Calculated properties

According to DFT (r2SCAN), InLaSb (space group I41md) (at a pressure of 2 GPa) has a cell volume per atom of 30.1 A^3/atom.

According to MACE-MPA-0 (machine-learned potential), SnGe2STe2 (space group Cm) (+1% strain applied along the [010] axis) has a cell volume per atom of 28.0 A^3/atom.

At the SevenNet-0 (machine-learned potential) level, Co2NiCu (space group P-6m2) shows a cell volume per atom of 11.2 A^3/atom.

According to DFT (LDA), LiAgS (space group Cmcm) has a cell volume per atom of 17.1 A^3/atom.

At the DFT-PBE level, BiVO2Se2 (space group Cmmm) shows a cell volume per atom of 19.0 A^3/atom.

According to DFT-PBE, ZrGeSi4N8 (space group Pm) has a cell volume per atom of 12.0 A^3/atom.

At the SevenNet-0 (machine-learned potential) level, WSnO5 (space group Pm) (-2.4% strain applied along the [100] axis) shows a cell volume per atom of 14.0 A^3/atom.

According to MACE-MPA-0 (machine-learned potential), ZrW4Ti3Si8 (space group Pm) (-0.75% uniaxial strain along [100]) (remark: doubtful: it relaxed to a cell whose proportions differ from the given one's by over 8%) has a cell volume per atom of 14.7 A^3/atom.

According to PBE+U, Nb2MnCa3O9 (space group P-3m1) has a cell volume per atom of 13.6 A^3/atom.

According to PBE+D3, zinc-blende CdSe (space group F-43m) has a cell volume per atom of 28.4 A^3/atom. Measurements on CdSe (P63mc) find a volume of 28.05 Å³/atom (diffraction).

According to rigid-ion Morse (force field), Co2CrFe3O8 (space group R-3m) (-0.75% biaxial strain in the (0001) plane) has a cell volume per atom of 10.3 A^3/atom.

At the GFN1-xTB (tight binding) level, rock-salt AgCl (space group Fm-3m) (-0.8% uniaxial strain along [001]) shows a cell volume per atom of 21.6 A^3/atom. In experiments on unstrained AgCl (Fm-3m), the volume is 21.33 Å³/atom (diffraction).

According to PBE+D3(BJ), SbTaF8 (space group C2/m) has a cell volume per atom of 15.0 A^3/atom.

At the PET-MAD-S 1.6+D3(BJ) (machine-learned potential) level, Mg2C (space group Fm-3m) (-2.4% strain applied along the [001] axis) shows a cell volume per atom of 12.8 A^3/atom.

At the DFT-PBEsol level, Ga3ScO6 (space group Cm) ((001) plane strained biaxially by +2%) shows a cell volume per atom of 11.5 A^3/atom.

According to SevenNet-l3i5 (machine-learned potential), Cs2SeBr3I3 (space group R3m) has a cell volume per atom of 43.6 A^3/atom.

According to MACE-MPA-0 (machine-learned potential), m-ZrLi2O3 ((001) plane strained biaxially by +1%) has a cell volume per atom of 10.6 A^3/atom.

According to PET-OMAD-S (machine-learned potential), Ta2S5 (space group Cmmm) (at a pressure of 4.5 GPa) has a cell volume per atom of 22.5 A^3/atom.

According to DFT-PBE, TlCsP2S6 (space group Imm2) has a cell volume per atom of 31.8 A^3/atom.

At the r2SCAN+rVV10 level, HgTe (space group P3221) shows a cell volume per atom of 30.8 A^3/atom. As measured, HgTe (F-43m) has a volume of 34.01 Å³/atom (diffraction).

At the DFT-PBEsol level, PbZrCa2O6 (space group P4/mmm) shows a cell volume per atom of 14.2 A^3/atom.

According to DFT-PBEsol, CuSbS2 (space group R-3m) has a cell volume per atom of 18.1 A^3/atom. Measurements on CuSbS2 (Pnma) find a volume of 20.69 Å³/atom (diffraction).

At the DFT-PBE level, In4AlN3Sb2 (space group Cm) shows a cell volume per atom of 20.9 A^3/atom.

At the Vashishta (force field) level, SiO2 (space group Ama2) shows a cell volume per atom of 14.6 A^3/atom. Measurements on SiO2 (P3221) find a volume of 12.57 Å³/atom (diffraction).